Calculated properties

Q: What does SevenNet-l3i5 (machine-learned potential) give for Na2S5 (space group C2/m) (remark: without LO-TO splitting)?
A: The highest optical phonon frequency at Γ is 469 cm-1.
Experiment gives Na2S5 (Pnma) a highest zone-centre phonon of 488 cm⁻¹ (powder, Raman).

Q: What does DFT-PBEsol give for hexagonal LaTaSi$_{3}$ (space group P6$_{3}$/mmc, no. 194) (remark: without LO-TO splitting)?
A: The highest optical phonon frequency at Γ is 479 cm-1.

Task: estimate the DFT-PBEsol result for CuAg (space group I41/amd) (remark: without LO-TO splitting).
Answer: highest optical phonon frequency at Γ 210 cm-1

Q: What does r2SCAN+D3(BJ) give for rhombohedral PbBrI (space group R-3m, no. 166) ((0001) biaxial strain, ε = -2%) (remark: without LO-TO splitting)?
A: The highest optical phonon frequency at Γ is 141 cm-1.

Task: estimate the MACE-MPA-0 (machine-learned potential) result for BaSbO3 (space group R3) (remark: without LO-TO splitting).
Answer: highest optical phonon frequency at Γ 644 cm-1
In experiments on BaSbO3 (breathing-distorted cubic perovskite, Fm-3m), the highest zone-centre phonon is 672 cm⁻¹ (powder, Raman scattering).

Task: estimate the DFT (r2SCAN) result for orthorhombic Rh$_{2}$Sn$_{3}$Pb (space group Fmm2, no. 42) (external pressure of 3 GPa) (remark: without LO-TO splitting).
Answer: highest optical phonon frequency at Γ 225 cm-1

Q: What does CHGNet 0.3.0 (machine-learned potential) give for AlB2-type MgB$_{2}$ (remark: without LO-TO splitting)?
A: The highest optical phonon frequency at Γ is 544 cm-1.

Q: What does DFT (r2SCAN) give for tetragonal Cu$_{2}$HgPbSe$_{4}$ (space group I-42m, no. 121) (remark: without LO-TO splitting)?
A: The highest optical phonon frequency at Γ is 189 cm-1.